Ti4Co16CuNi3 (P-43m) was studied in DFT-PBEsol, where its volume equals 11.4 Å3/atom. Within DFT (LDA), a neutral Cs vacancy in CsPbIrH6 (P3m1) (72-atom cell) is found to have a calculated max. energy gap near E_F of 0.820 eV and a calculated energy gap between occupied and unoccupied states of 0.021 eV. Within HSEsol, cubic BaSnO3 is found to have a calculated band-gap energy of 2.36 eV. Measurements on it find a band gap of 3.0 eV. S incorporated on the As sublattice (S_As) in Sr2CaNAs (Imma) (1 in 6) was studied in HLE16, where its total spin magnetic moment of the cell equals 0.998 Bohr magnetons and its largest local spin magnetic moment μ_spin equals 0.109 Bohr magnetons. a ScRuIn(1 1 0) slab (I4mm) (9.5 Å film) was studied in PET-OMat-S (machine-learned potential), where its γ_surf equals 1.24 J/m². Within DFT-PBEsol, La3RhSe2 (I4/mmm) is found to have a N(E) within ~0.2 eV of E_F of 0.782 states/eV per atom, a shear modulus (VRH average) of 31.31 GPa, a Hill Young's modulus E_H of 82.00 GPa, an elastic tensor component C11 of 96.34 GPa, an elastic tensor component C12 of 68.56 GPa and an elastic tensor component C13 of 39.13 GPa. The (100) surface of AcZnPO (P4/nmm) (14.3 Å film) was studied in r2SCAN+D3(BJ) (remark: doubtful: it includes the strain energy of another functional's geometry), where its γ_surf equals 1.11 J/m². Within DFT (LDA), the (11-20) surface of WRuNiSi3 (R3m) (3.9 Å film) is found to have a workfunction of 5.02 eV. Within PET-OMat-S (machine-learned potential), a neutral Cu-site vacancy (V_Cu) (site 3 of 3) in NiCu3 (C2/m) (32-atom cell, Cu-rich) is found to have a formation energy of 1.38 eV. Within DFT-PBEsol, a neutral As self-interstitial (As_i) in SrRhAs (P63/mmc) (24-atom cell) is found to have a N(E) within ~0.4 eV of E_F of 0.615 states/eV per atom. CsSbF4 (C2) was studied in DFT-PBEsol, where its lowest Γ-point phonon frequency excluding acoustic modes (imaginary reported as negative) equals 48.38 cm⁻¹. Within DFT-PBEsol, Pd incorporated on the Cu sublattice (Pd_Cu) in Co4NiCu (P-6) (1 in 6) is found to have a ΔE_sub of -0.06 eV. Ti5WRu6 (Immm) was studied in r2SCAN+rVV10+SOC, where its N(E) within ~0.4 eV of E_F equals 0.657 states/eV per atom. Within AM05, a neutral Cl vacancy in CsCdTlCl6 (P312) (27-atom cell) is found to have a total spin magnetic moment of the cell of 1 Bohr magnetons and a largest local spin magnetic moment μ_spin of 0.291 Bohr magnetons. MnNi3S4 (P-43m) was studied in r2SCAN+rVV10+SOC, where its N(E) within ~0.4 eV of E_F equals 0.566 states/eV per atom. Within DFT-PBEsol, a Mn5Fe2(0 0 1) slab (C2/c) (15.6 Å film) (remark: doubtful) is found to have a net magnetization of 0.10 μB per atom. Within DFT-r2SCAN, Mn substituting for Pd in PtPdNi6 (P4/mmm) (1 in 4) is found to have a N(E) within ~0.4 eV of E_F of 1.000 states/eV per atom, a spin polarisation in the vicinity of the Fermi level of -68.46 %, a total spin magnetic moment of the cell of 25.26 Bohr magnetons and a largest local spin magnetic moment μ_spin of 3.717 Bohr magnetons. V11Co (Immm) was studied in DFT-PBEsol, where its volume equals 12.6 Å3/atom. Within r2SCAN+rVV10, a neutral W antisite on the Mn site (W_Mn) (site 1 of 4) in ordered W0.75Mo0.25Mn2 (P3m1) (36-atom cell, from the pure elements) is found to have a formation energy of 0.89 eV. ZrTaCoSi2 (I-4m2) was studied in HSE12s, where its net magnetization equals 0.45 μB per atom. Within DFT (LDA), a neutral Cu antisite on the Al site (Cu_Al) (next to 3 Cu) in Y3CuAl3 (P-1) (28-atom cell, from the pure elements) (remark: doubtful: it includes the strain energy of another functional's geometry) is found to have a formation energy of 0.97 eV. Within vdW-DF3-opt1, In4Pb3GeTe4 (Pm) is found to have a calculated band-gap energy of 0.00 eV. Within HISS, CrHfCN (Cm) is found to have a calculated max. energy gap near E_F of 0.721 eV, a calculated energy gap between occupied and unoccupied states of 0.721 eV and a largest local spin magnetic moment μ_spin of 2.622 Bohr magnetons. Within r2SCAN0, a neutral O-site vacancy (V_O) (2-fold site) in Sr3Ta2O8 (R-3m) (52-atom cell) is found to have a calculated energy gap between occupied and unoccupied states of 3.962 eV. a Co4Ni3(1 1 0) slab (Immm) (4.0 Å film) was studied in PBEsol+SOC, where its γ_surf equals 2.35 J/m². a RuIr(10-10) slab (P-3m1) (4.7 Å film) was studied in r2SCAN+rVV10, where its calculated band-gap energy equals 0.00 eV. Lu incorporated on the Bi sublattice (Lu_Bi) in La2BiO2 (I4/mmm) (1 in 5) was studied in r2SCAN+SOC (remark: doubtful: a missing or small moment may come from starting with too little spin, or none), where its N(E) within ~0.4 eV of E_F equals 0.175 states/eV per atom. Within SevenNet-0 (machine-learned potential), CaZnCl4 (I41/a) is found to have an E_f of -1.82 eV per atom. Within DFT-r2SCAN, LaZn5Ga7 (C2) is found to have a lattice parameter a of 10.58 Å, a unit-cell parameter b of 8.980 Å and a c-axis lattice parameter of 5.617 Å. Within PBEsol0, a neutral O-site vacancy (V_O) in PbHfO3 (R3m) (35-atom cell) (remark: doubtful) is found to have a calculated max. energy gap near E_F of 2.269 eV. In the lab, undoped PbHfO3 (perovskite, Pbam) shows a band gap of 3.4 eV (optical measurement). K3Sb2 (C2/c) was studied in PET-OMAD-S (machine-learned potential) (remark: without LO-TO splitting), where its ω_max(Γ) equals 180 cm⁻¹. Within rVV10, a sheet of ZrSnS4 (C2/m) (1 layer) is found to have a cleavage energy of 0.35 J/m².